First-principles data

PbZrO3 in R-3, +1.5% uniaxial strain along [0001] by r²SCAN → harmonic average of the effective mass of holes over crystal directions 0.804 mₑ, E_strained − E_unstrained -0.054 meV per atom, longitudinal stress in uniaxial tension (+) or compression (−) 0.170 GPa
Zn₆S₂SeTe₃ in P3m1, trigonal by PBEsol → heat of formation -0.53 eV atom⁻¹
rhombohedral BiAlO3 in R3c by RPA@r2SCAN → heat of formation -2.33 eV atom⁻¹
NiCuAl₂ in Imm2, orthorhombic, +2% equibiaxial strain in (001) by PET-OMat-S (machine-learned potential) → E_strained − E_unstrained 7.879 meV per atom, mean in-plane stress (negative in compression) 4.775 GPa
Al₃GaP₄S₁₂Se₄ in P1, triclinic, +1% equibiaxial strain in (001) by r²SCAN → harmonic average of the effective mass of holes over crystal directions 0.973 mₑ, E_strained − E_unstrained 0.701 meV per atom, mean in-plane stress (negative in compression) 0.529 GPa
Ti₂WAl₂ in P4/mbm, tetragonal by PBEsol → incompressibility 151 GPa
C32H22CuN8O4S4 in P1 by LDA+U → net spin moment 0.01 μB per atom
Sc3Zn4Si4 in Immm by r²SCAN → volume per atom 16.3 Å³ per atom
LaOs₂Ga₂C in P4/mmm, tetragonal by HSE06 → lowest zone-center optical phonon frequency (negative if imaginary) 91.35 cm⁻¹
C₂₆H₂₈N₄O₂ in P2₁/c, monoclinic, at p = 1 GPa by r2SCAN+D3(BJ) → volume per atom 8.2 Å³ per atom; vs expt.: C26H28N4O2 (P21/c) at ambient pressure: volume = 9.32 Å³/atom (243 K, diffraction)
TaWN in P4/nmm, tetragonal by HSE06 (remark: doubtful: it includes the strain energy of another functional's geometry) → heat of formation -0.81 eV atom⁻¹
BaGe₄O₉ in P321, trigonal, -0.8% equibiaxial strain in (112̄0) by r²SCAN → volume per atom 13.2 Å³ per atom; vs expt.: unstrained BaGe4O9 (P3): volume = 13.17 Å³/atom (diffraction)